Computed values

Al3PAs2 (P3m1), +2.4% biaxial strain in the (0001) plane; hybrid DFT (HSE06); calculated minimum direct band gap 2.577 eV
AgCu2PS4 (Pmn21), -1.6% biaxial strain in the (001) plane; B3PW91; calculated minimum direct band gap 3.017 eV
NaNbOCl4 (C2, monoclinic); DD-r2SCANH+SOC; calculated minimum direct band gap 4.736 eV
Ruddlesden-Popper Ba2SnO4, strained +1.5% in shear between [001] and [100]; hybrid DFT (HSE06); calculated minimum direct band gap 4.806 eV; ΔE vs. the undeformed cell 0.529 meV atom⁻¹; τ_shear 0.692 GPa
AlBAs2 (R3m, rhombohedral), ε_biax = +2% in the (0001) plane; DFT-LDA; calculated minimum direct band gap 0.377 eV
Ga2AlP3 (Pmm2, orthorhombic); hybrid DFT (HSE06); calculated minimum direct band gap 2.285 eV
MgCd3S2Se2 (Fmm2, orthorhombic); B3PW91; calculated minimum direct band gap 2.523 eV
Ru3As7P5 (P1, triclinic), under uniaxial strain of +1% in the [010] direction; hybrid DFT (HSE06); calculated minimum direct band gap 1.814 eV
Zr2PtS6 (P-3m1, trigonal); MN15; calculated minimum direct band gap 3.563 eV
K2CaCd2Te4 (C2/m, monoclinic); DFT (r2SCAN); calculated minimum direct band gap 1.780 eV
Mg5S3Te2 (I-4m2); rVV10; calculated minimum direct band gap 1.843 eV
α-PbO2 (Pbcn, orthorhombic), under uniaxial strain of -0.5% in the [100] direction; hybrid DFT (HSE06); calculated minimum direct band gap 0.353 eV; ΔE vs. the undeformed cell 0.099 meV atom⁻¹; uniaxial stress (tension positive) -0.503 GPa
rock-salt BN; GW (G0W0@HSE06); calculated minimum direct band gap 7.417 eV; vs measured: BN (hexagonal (layered), P63/mmc): smallest direct gap 6.42 eV (film, 300 K, photocurrent excitation spectroscopy)
Na3InI2Cl4 (P-1); hybrid DFT (HSE06); calculated minimum direct band gap 3.150 eV
Cd2HgZnS4 (R3m, rhombohedral), under uniaxial strain of +3% in the [1-100] direction; vdW-DF-C09; calculated minimum direct band gap 0.578 eV
In5AsSb4 (R3m), on the lattice of Ga5AsSb4; hybrid DFT (HSE06); calculated minimum direct band gap 0.362 eV